Within rev-vdW-DF2, cotunnite-type tin dichloride in Pnma (+3% isotropic strain within the (100) plane) is found to have a volume per atom of 26.8 Å^3/atom. Measurements on unstrained SnCl2 (Pnma) find a volume of 26.49 Å³/atom (diffraction).